{"compound": "MgZnO2", "space_group": "R-3m", "method": "HSE06@PBE", "calculated widest gap near the Fermi level [eV]": 4.199, "calculated gap between filled and empty levels [eV]": 4.199, "observed": "Mg0.5Zn0.5O (alloy): band gap = 4.5 eV (film, metastable solid solution)"}
{"compound": "In2Ga2AlN5", "space_group": "Imm2, #44", "method": "LDA", "calculated widest gap near the Fermi level [eV]": 1.149, "calculated gap between filled and empty levels [eV]": 1.149}
{"compound": "demicheleite-(Br) (bismuth sulfide bromide)", "space_group": "Pnma, #62", "system": "Ge on the Bi site, 1 of 8 replaced", "method": "PBE+D3(BJ)", "calculated widest gap near the Fermi level [eV]": 1.123, "calculated gap between filled and empty levels [eV]": 0.235, "observed": "undoped BiSBr (Pnma): band gap = 1.95 eV (experimental value quoted from Springer Materials)"}
{"compound": "Sc2In2GaN5", "space_group": "Cm, #8", "system": "C on the N site (site 4 of 5), 1 of 15 replaced", "method": "HSE03", "calculated widest gap near the Fermi level [eV]": 1.605, "calculated gap between filled and empty levels [eV]": 0.628, "net spin moment of the cell [μB]": 0.999, "largest spin moment on one atom [μB]": 0.278}
{"compound": "SnSi5C6", "space_group": "P31m, #157", "method": "PBEsol", "calculated widest gap near the Fermi level [eV]": 2.302, "calculated gap between filled and empty levels [eV]": 2.302}
{"compound": "InGaAlAs3", "space_group": "Pm, #6", "system": "neutral Al-on-Ga antisite defect (site 1 of 2), 24 atoms per supercell", "method": "WC", "calculated widest gap near the Fermi level [eV]": 0.507, "calculated gap between filled and empty levels [eV]": 0.507}
{"compound": "cubic scandium(III) oxide", "method": "r2SCAN", "calculated widest gap near the Fermi level [eV]": 4.437, "calculated gap between filled and empty levels [eV]": 4.437, "observed": "band gap = 6.0 eV (approximate)"}
{"compound": "Li2ZrTeO6", "space_group": "R3, #146", "system": "neutral Zr vacancy, 40 atoms per supercell", "method": "PBEsol", "calculated widest gap near the Fermi level [eV]": 2.340, "calculated gap between filled and empty levels [eV]": 0.000, "observed": "undoped Li2ZrTeO6 (R3): band gap = 4.08 eV"}
{"compound": "ordered Sn0.5Si2.5N4", "space_group": "R-3m, #166", "system": "neutral O in an interstitial position, 28 atoms per supercell", "method": "r2SCAN", "calculated widest gap near the Fermi level [eV]": 2.813, "calculated gap between filled and empty levels [eV]": 2.813}
{"compound": "Pb2CdS2Se", "space_group": "P-3m1, #164", "method": "PBEsol", "calculated widest gap near the Fermi level [eV]": 0.517, "calculated gap between filled and empty levels [eV]": 0.517}
{"compound": "Ti2SiGeO8", "space_group": "Immm, #71", "method": "HSE03", "calculated widest gap near the Fermi level [eV]": 2.539, "calculated gap between filled and empty levels [eV]": 2.539}
{"compound": "matlockite (PbFCl)", "space_group": "P4/nmm, #129", "method": "PBE0@PBE", "calculated widest gap near the Fermi level [eV]": 5.206, "calculated gap between filled and empty levels [eV]": 5.206, "observed": "band gap = 5.2 eV (single crystal, reflection spectroscopy)"}
{"compound": "Sb6SeTe8", "space_group": "Cm, #8", "system": "neutral Se-on-Te antisite defect (site 4 of 5), 30 atoms per supercell", "method": "HSE06+D3(BJ)", "calculated widest gap near the Fermi level [eV]": 0.462, "calculated gap between filled and empty levels [eV]": 0.462}
{"compound": "Cs2AgBiF6", "space_group": "Fm-3m", "system": "neutral Cs vacancy, 30-atom cell", "method": "HSE06", "remark": "doubtful: the k-mesh, or the interpolation on it, may be too coarse", "calculated widest gap near the Fermi level [eV]": 4.084}
{"compound": "MgCd5Te6", "space_group": "P3m1, #156", "system": "Zn on the Cd site (site 4 of 5), 1 of 15 replaced", "method": "HSE06@PBE", "calculated widest gap near the Fermi level [eV]": 1.591, "calculated gap between filled and empty levels [eV]": 1.591}
{"compound": "caesium aluminate", "space_group": "Fd-3m, #227", "system": "Sn on the Al site, 1 of 8 replaced", "method": "HSE06", "calculated widest gap near the Fermi level [eV]": 3.647, "calculated gap between filled and empty levels [eV]": 0.967, "net spin moment of the cell [μB]": 0.999, "largest spin moment on one atom [μB]": 0.242}
{"compound": "GaAl5P3As3", "space_group": "P3m1", "system": "neutral As-on-P antisite (site 3 of 3), 48-atom cell", "method": "HSE06@PBE", "calculated widest gap near the Fermi level [eV]": 1.984, "calculated gap between filled and empty levels [eV]": 1.984}
{"compound": "alpha-NaFeO2-type SrHfN2", "system": "neutral interstitial Sr, 28 atoms per supercell", "method": "PBEsol", "calculated widest gap near the Fermi level [eV]": 0.563, "calculated gap between filled and empty levels [eV]": 0.000}
{"compound": "SnSi3O8", "space_group": "C2/m", "method": "HSE06@PBE", "calculated widest gap near the Fermi level [eV]": 5.019, "calculated gap between filled and empty levels [eV]": 5.019}
{"compound": "WMoSeTe3", "space_group": "P3m1, #156", "method": "HSE06", "calculated widest gap near the Fermi level [eV]": 1.113, "calculated gap between filled and empty levels [eV]": 1.113}
{"compound": "hexagonal barium titanium oxide", "system": "Ni on the Ti site (site 2 of 2), 1 of 6 replaced", "method": "HSE06", "remark": "doubtful", "calculated widest gap near the Fermi level [eV]": 1.967, "observed": "undoped BaTiO3 (tetragonal, P4mm): band gap = 3.2 eV (approximate)"}
{"compound": "GaAlN2", "space_group": "P3m1", "method": "PBEsol", "calculated widest gap near the Fermi level [eV]": 2.716, "calculated gap between filled and empty levels [eV]": 2.716}
{"compound": "cesium nickel trichloride", "space_group": "P63/mmc, #194", "system": "Cu on the Ni site, doped with 25% copper", "method": "PBEsol", "calculated widest gap near the Fermi level [eV]": 2.562, "calculated gap between filled and empty levels [eV]": 0.100, "observed": "undoped CsNiCl3 (P63/mmc): optical gap = 3.51 eV (powder, diffuse reflectance)"}
{"compound": "aluminium nitride", "system": "Ge on the Al site, 1 of 18 replaced", "method": "HSE06", "calculated widest gap near the Fermi level [eV]": 3.646, "calculated gap between filled and empty levels [eV]": 0.670, "net spin moment of the cell [μB]": 0.981, "largest spin moment on one atom [μB]": 0.220, "observed": "undoped AlN (hexagonal, P63mc): band gap = 6.0 eV"}